## Mn3FeGe2 in Ibam
r²SCAN results
shear modulus μ: 30 GPa
elastic modulus: 81 GPa

## rhombohedral HgGa₄As₄Se in R3m
r2SCAN+rVV10 results
shear modulus μ: 38 GPa
elastic modulus: 97 GPa

## tetragonal Nb₅Ge₃ in I4/mcm
PBEsol results
shear modulus μ: 115 GPa
elastic modulus: 289 GPa

## monoclinic Rb₂SrB₃CN₂ in C2
PBEsol results
shear modulus μ: 24 GPa
elastic modulus: 59 GPa

## tetragonal BaRuIrAs₂ in I4̄m2
r²SCAN results
shear modulus μ: 46 GPa
elastic modulus: 118 GPa

## orthorhombic CdHfO₃ in Pnma
r²SCAN results
shear modulus μ: 85 GPa
elastic modulus: 223 GPa

## orthorhombic GaTe in Cmc2₁
r2SCAN+D4 results
shear modulus μ: 14 GPa
elastic modulus: 34 GPa

## orthorhombic Ca₃La₃RuPd₅Sn₃ in Amm2
r²SCAN results
shear modulus μ: 26 GPa
elastic modulus: 69 GPa

## trigonal TiBe₂C₂ in P3̄m1
r²SCAN results
shear modulus μ: 232 GPa
elastic modulus: 522 GPa

## hexagonal SnTe in P6₃/mmc
r2SCAN+rVV10 results
shear modulus μ: 27 GPa
elastic modulus: 69 GPa
experiment: SnTe (Fm-3m): shear modulus = 20.8 GPa (isotropic average of measured elastic constants), Young's modulus = 51.2 GPa (ultrasonic pulse echo)

## tetragonal ZnBeGe₂N₄ in I4̄
r2SCAN+rVV10 results
shear modulus μ: 124 GPa
elastic modulus: 309 GPa

## triclinic MgHg₂Cd₈RuS₁₂ in P1
r2SCAN+rVV10 results
shear modulus μ: 15 GPa
elastic modulus: 43 GPa